Calculated properties

* FrKNaSb (P-3m1): vdW-DF-cx mean atomic volume 42.1 Å³ per atom
* Cs₂SiH₆ (#225), uniaxial [001] strain of -2%: MS2 mean atomic volume 16.8 Å³ per atom
* Sn₂VS₆ (#12): HSE06+D3(BJ) mean atomic volume 20.4 Å³ per atom
* Mo₅Ta₂ (#166), (101̄0) in-plane biaxial strain of +1%: PET-OMat-S (machine-learned potential) mean atomic volume 16.6 Å³ per atom
* Ga₇P₃As₃Sb (#44): DFT (PBEsol) mean atomic volume 22.3 Å³ per atom
* GdOH (R-3m): MACE-MPA-0 (machine-learned potential) mean atomic volume 13.3 Å³ per atom
* Cr₆Ti₇ (#166): SevenNet-l3i5 (machine-learned potential) mean atomic volume 14.5 Å³ per atom
* MoTaTi₂C₃ (#2): PET-MAD-S 1.6 (machine-learned potential) mean atomic volume 11.8 Å³ per atom
* In4Al2N5P (P3m1): rev-vdW-DF2 mean atomic volume 15.3 Å³ per atom
* Y₂O₂Te (#139), (110) in-plane biaxial strain of +2%: PET-OMat-S (machine-learned potential) mean atomic volume 19.9 Å³ per atom
* CO₂ (#62), under 2 GPa: r²SCAN+D3(BJ) mean atomic volume 12.2 Å³ per atom; vs experimental value: CO2 (Pa-3) at ambient pressure: volume = 14.82 Å³/atom (150 K, diffraction)
* FeCr₃ (#223): DFT (PBEsol) (remark: doubtful) mean atomic volume 10.9 Å³ per atom
* YbKSe₂ (#194): HSE06 hybrid DFT mean atomic volume 28.1 Å³ per atom; vs experimental value: YbKSe2 (R-3m): volume = 27.68 Å³/atom (293 K, diffraction)
* V₅S₂ (#139): r²SCAN+D3(BJ) mean atomic volume 13.7 Å³ per atom
* cubic ZrCuF6 (Fm-3m): SevenNet-l3i5 (machine-learned potential) mean atomic volume 16.8 Å³ per atom
* Cd4SSe3 (Pmm2): MACE-MPA-0 (machine-learned potential) mean atomic volume 29.2 Å³ per atom